Task: estimate the non-SCC DFTB (tight binding) result for SiC2 (space group P-3m1, no. 164) ((0001) plane strained biaxially by +1%) (remark: without LO-TO splitting).
Answer: highest phonon wavenumber at q = 0 (without LO–TO splitting) 1157 1/cm

Task: estimate the DFT (LDA) result for SiO2 (space group P3121, no. 152) (ε_biax = +3.6% in the (0001) plane, all other strains zero) (remark: without LO-TO splitting).
Answer: highest phonon wavenumber at q = 0 (without LO–TO splitting) 1157 1/cm
Measurements on unstrained SiO2 (P3221) find a highest zone-centre phonon of 1157 cm⁻¹ (1.5 K, infrared reflectivity fit).

Q: What does DFT (PBEsol) give for anatase HfO2 ((001) plane strained biaxially by -1%) (remark: without LO-TO splitting)?
A: The highest phonon wavenumber at q = 0 (without LO–TO splitting) is 682 1/cm.
In the lab, unstrained HfO2 (P21/c) shows a highest zone-centre phonon of 773 cm⁻¹ (Raman scattering).

Task: estimate the PET-OMat-S (machine-learned potential) result for an isolated sheet of SnS (biaxially strained in plane by -1.5%) (remark: without LO-TO splitting).
Answer: highest phonon wavenumber at q = 0 (without LO–TO splitting) 290 1/cm

Q: What does SevenNet-0 (machine-learned potential) give for Fe2CoPd (space group P-6m2, no. 187) (remark: without LO-TO splitting)?
A: The highest phonon wavenumber at q = 0 (without LO–TO splitting) is 260 1/cm.

Q: What does DFT (PBEsol) give for PdTe2 (space group Pa-3) (at 3 GPa) (remark: without LO-TO splitting)?
A: The highest phonon wavenumber at q = 0 (without LO–TO splitting) is 184 1/cm.

Task: estimate the MACE-MPA-0 (machine-learned potential) result for MnSnNBi (space group P3m1, no. 156) (remark: not the ground state; doubtful: it relaxed to a cell whose proportions differ from the given one's by over 8%; without LO-TO splitting).
Answer: highest phonon wavenumber at q = 0 (without LO–TO splitting) 493 1/cm

Task: estimate the DFT (PBE) result for NaAgSe (space group I4/mmm, no. 139) (remark: without LO-TO splitting).
Answer: highest phonon wavenumber at q = 0 (without LO–TO splitting) 237 1/cm

Q: What does PET-OMAD-S (machine-learned potential) give for an isolated sheet of PtSe2 (ε_yy = +1%, other strain components zero, y in-plane and ⊥ shortest lattice vector) (remark: without LO-TO splitting)?
A: The highest phonon wavenumber at q = 0 (without LO–TO splitting) is 236 1/cm.

Task: estimate the EAM (force field) result for PdCo2Pt3Ni2 (space group P4mm, no. 99) (remark: without LO-TO splitting).
Answer: highest phonon wavenumber at q = 0 (without LO–TO splitting) 250 1/cm

Task: estimate the DFT (PBE) result for Al2NP (space group P3m1, no. 156) (remark: without LO-TO splitting).
Answer: highest phonon wavenumber at q = 0 (without LO–TO splitting) 631 1/cm

Q: What does PET-OMat-S (machine-learned potential) give for YAlN2 (space group P-3m1, no. 164) (remark: without LO-TO splitting)?
A: The highest phonon wavenumber at q = 0 (without LO–TO splitting) is 655 1/cm.

Task: estimate the DFT (PBEsol) result for PbGeC2 (space group P-4m2, no. 115) (remark: without LO-TO splitting).
Answer: highest phonon wavenumber at q = 0 (without LO–TO splitting) 633 1/cm

Q: What does PET-OMat-S (machine-learned potential) give for SnPb3 (space group Fm-3m, no. 225) (remark: without LO-TO splitting)?
A: The highest phonon wavenumber at q = 0 (without LO–TO splitting) is 60 1/cm.

Q: What does PET-OMAD-S (machine-learned potential) give for Mg3Sn (space group Pm-3m) (remark: without LO-TO splitting)?
A: The highest phonon wavenumber at q = 0 (without LO–TO splitting) is 250 1/cm.

Q: What does PET-OMat-S (machine-learned potential) give for Mg4SiGe3 (space group Amm2, no. 38) (remark: without LO-TO splitting)?
A: The highest phonon wavenumber at q = 0 (without LO–TO splitting) is 283 1/cm.

Q: What does DFT (PBEsol) give for BaF2 (space group Pnma, no. 62) (constrained to the PbF2 lattice) (remark: without LO-TO splitting)?
A: The highest phonon wavenumber at q = 0 (without LO–TO splitting) is 380 1/cm.
In experiments on unstrained BaF2 (fluorite, Fm-3m), the highest zone-centre phonon is 240.9 cm⁻¹ (single crystal, 300 K, Raman spectroscopy).

Task: estimate the DFT (PBEsol) result for In2AlAs2Sb (space group P3m1) (remark: without LO-TO splitting).
Answer: highest phonon wavenumber at q = 0 (without LO–TO splitting) 340 1/cm

Task: estimate the PBE+D3(BJ) result for SnTiS4 (space group P-3m1, no. 164) (remark: without LO-TO splitting).
Answer: highest phonon wavenumber at q = 0 (without LO–TO splitting) 372 1/cm

Q: What does PBE+D3(BJ) give for 1T-NbTe2 (space group P-3m1, no. 164) (sheared by +1.12% between the [1-100] and [0001] axes) (remark: without LO-TO splitting)?
A: The highest phonon wavenumber at q = 0 (without LO–TO splitting) is 259 1/cm.
Experimentally, unstrained NbTe2 (monoclinic distorted 1T, C2/m) has a highest zone-centre phonon of 254.1 cm⁻¹ (Raman spectroscopy).

Q: What does bond-order (force field) give for zinc-blende CdTe (space group F-43m) (+2% biaxial strain in the (111) plane, other dimensions held) (remark: without LO-TO splitting)?
A: The highest phonon wavenumber at q = 0 (without LO–TO splitting) is 176 1/cm.
As measured, unstrained CdTe (F-43m) has a highest zone-centre phonon of 141 cm⁻¹ (Raman scattering).

Task: estimate the DFT (PBE) result for cubic ZrN (remark: without LO-TO splitting).
Answer: highest phonon wavenumber at q = 0 (without LO–TO splitting) 477 1/cm

Q: What does PET-MAD-S 1.6 (machine-learned potential) give for Na4SSe (space group P4/mmm, no. 123) (remark: without LO-TO splitting)?
A: The highest phonon wavenumber at q = 0 (without LO–TO splitting) is 240 1/cm.

Task: estimate the MACE-MPA-0 (machine-learned potential) result for TaSbS5 (space group I4mm) (remark: without LO-TO splitting).
Answer: highest phonon wavenumber at q = 0 (without LO–TO splitting) 443 1/cm

Task: estimate the MACE-MPA-0 (machine-learned potential) result for SnGe4 (space group R3m, no. 160) (remark: without LO-TO splitting).
Answer: highest phonon wavenumber at q = 0 (without LO–TO splitting) 252 1/cm

Task: estimate the SevenNet-l3i5 (machine-learned potential) result for TiWO5 (space group I4mm, no. 107) (remark: without LO-TO splitting).
Answer: highest phonon wavenumber at q = 0 (without LO–TO splitting) 958 1/cm

Task: estimate the PET-OMat-S (machine-learned potential) result for Nb3CN2 (space group Immm) (remark: without LO-TO splitting).
Answer: highest phonon wavenumber at q = 0 (without LO–TO splitting) 705 1/cm

Task: estimate the MACE-MPA-0 (machine-learned potential) result for Sb4Ga3As7 (space group R3m) (remark: without LO-TO splitting).
Answer: highest phonon wavenumber at q = 0 (without LO–TO splitting) 256 1/cm

Task: estimate the GFN1-xTB (tight binding) result for rock-salt TiC (space group Fm-3m, no. 225) (uniaxially strained by -1% along [001]) (remark: without LO-TO splitting).
Answer: highest phonon wavenumber at q = 0 (without LO–TO splitting) 413 1/cm

Task: estimate the PET-OMat-S (machine-learned potential) result for PdNi7 (space group C2/m, no. 12) (remark: without LO-TO splitting).
Answer: highest phonon wavenumber at q = 0 (without LO–TO splitting) 299 1/cm

Q: What does SevenNet-l3i5 (machine-learned potential) give for ThTi2O6 (space group C2/m) (+3% uniaxial strain along [001], other dimensions held) (remark: without LO-TO splitting)?
A: The highest phonon wavenumber at q = 0 (without LO–TO splitting) is 703 1/cm.
Experimentally, unstrained ThTi2O6 (brannerite (monoclinic), C2/m) has a highest zone-centre phonon of 765 cm⁻¹ (ceramic, Raman spectroscopy).

Task: estimate the GFN1-xTB (tight binding) result for SnGe (space group P63mc, no. 186) (remark: without LO-TO splitting).
Answer: highest phonon wavenumber at q = 0 (without LO–TO splitting) 237 1/cm